According to HSE, rock-salt yttrium mononitride (biaxial ε∥ = -1.5%, (111) plane) has a volume of 14.2 Å³ per atom. In the lab, unstrained YN (Fm-3m) shows a volume of 14.65 Å³/atom (diffraction). At the HSE level, Zr2OsCo (R-3m) (-1.5% biaxial strain in the (110) plane) (remark: not the ground state) shows a volume of 17.0 Å³ per atom. According to r²SCAN, Ga3B3As4Sb2 (P3m1) (-2.4% biaxial strain in the (0001) plane) has a volume of 19.2 Å³ per atom. According to PET-MAD-S 1.6+D3(BJ) (machine-learned potential), C16H8N2 (P-1) has a volume of 10.4 Å³ per atom. In experiments on it, the volume is 10.38 Å³/atom (103 K, diffraction).